Computed values

* In<sub>4</sub>NiRh<sub>2</sub> [I4/mmm]: SevenNet-0 (machine-learned potential) wavenumber of the lowest-lying optical phonon at the Brillouin zone centre (negative if imaginary) 30.21 cm-1
* GaZnRbBr<sub>6</sub> [P312]: r2SCAN static dielectric constant 8.4
* ordered Cs<sub>0.5</sub>K<sub>0.5</sub>Br<sub>0.5</sub>I<sub>0.5</sub> [R3m]: PET-OMat-S (machine-learned potential) wavenumber of the lowest-lying optical phonon at the Brillouin zone centre (negative if imaginary) 48.01 cm-1
* gray tin (tin): PET-OMat-S (machine-learned potential) (remark: without LO-TO splitting) ω<sub>max</sub>(Γ) 177 cm-1 [lab value: Sn (alpha-Sn, diamond structure, Fd-3m): highest zone-centre phonon = 197 cm⁻¹ (film, Raman spectroscopy)]
* Zn<sub>5</sub>MgS<sub>4</sub>Te<sub>2</sub> [Cm]: r2SCAN average volume per atom 22.9 Å³/atom
* Cs<sub>2</sub>AlF<sub>5</sub> (cesium pentafluoroaluminate) [P4/mmm]: PBEsol+D3(BJ) C13 26.18 GPa, C33 99.81 GPa, C44 24.76 GPa, VRH Poisson's ratio 0.254, polycrystalline longitudinal sound velocity 3.853 km s⁻¹, transverse acoustic velocity v<sub>T</sub> in polycrystalline form 2.212 km s⁻¹
* PtLaAs [P6<sub>3</sub>/mmc]: LDA+SOC calculated E<sub>g</sub> 0.00 eV
* CoTiGe [P-62m], -3.6% uniaxial strain along [11-20]: PBEsol+DMFT largest persistent d-electron local moment in the paramagnet 0.243 Bohr magnetons, largest equal-time local magnetic moment of any d shell 1.615 Bohr magnetons, mass enhancement factor 1.371
* Ag<sub>3</sub>Zr<sub>6</sub>TiHf<sub>2</sub> [Cmmm]: r2SCAN mass per unit volume 8.424 g cm⁻³, mean NN distance 3.045 Å, cell length a 4.454 Å, b 13.38 Å, c-axis lattice parameter 8.439 Å, mean interatomic distance between hafnium and its 12 nearest neighbouring atoms 3.121 Å
* AgAuTa [P4/nmm]: PET-OMat-S (machine-learned potential) C11 198.0 GPa, C12 110.2 GPa, C13 102.4 GPa, C33 169.1 GPa, C44 27.31 GPa
* AlNbO<sub>4</sub> (aluminum niobate) [Cmmm]: SCAN average volume per atom 10.2 Å³/atom
* Zr<sub>2</sub>MgO<sub>5</sub> [Cmcm]: PBEsol (remark: without LO-TO splitting) ω<sub>max</sub>(Γ) 715 cm-1
* ordered Si<sub>0.5</sub>Ge<sub>0.5</sub> [P3m1], at 1.5 GPa: PBEsol average volume per atom 20.9 Å³/atom
* GaZr<sub>5</sub> [P4/mmm]: r2SCAN (remark: without LO-TO splitting) ω<sub>max</sub>(Γ) 201 cm-1
* CuMg<sub>3</sub>S<sub>3</sub>Se [Cm], on the lattice of Mg3CdS3Se: PBEsol (remark: without LO-TO splitting) ω<sub>max</sub>(Γ) 319 cm-1
* NiPtMoV [Pmmm]: HSEsol calculated E<sub>g</sub> 0.00 eV
* TaAuAl [P4/nmm]: PBEsol bulk elastic modulus 155 GPa
* PdMoGe [P-62m]: optB88-vdW average DOS within approximately ±0.2 eV of the Fermi level 0.826 states/eV per atom
* Co3Si [Pm-3m]: r2SCAN wavenumber of the lowest-lying optical phonon at the Brillouin zone centre (negative if imaginary) 196.2 cm-1
* ordered Cd<sub>0.25</sub>Zn<sub>0.75</sub>S<sub>0.5</sub>Se<sub>0.5</sub> [Amm2]: GLLB-SC electron band mass 0.15 mₑ
* Ga<sub>2</sub>InAsSb<sub>2</sub> [P3m1]: HSE06 average volume per atom 29.0 Å³/atom
* Cu3Ti [Fm-3m]: LDA average volume per atom 12.0 Å³/atom
* NaPVO<sub>4</sub> [I-4]: r2SCAN (remark: without LO-TO splitting) ω<sub>max</sub>(Γ) 1002 cm-1
* PSF<sub>3</sub> (thiophosphoryl fluoride) [Pmn2<sub>1</sub>], at 0.5 GPa: optPBE-vdW average volume per atom 17.9 Å³/atom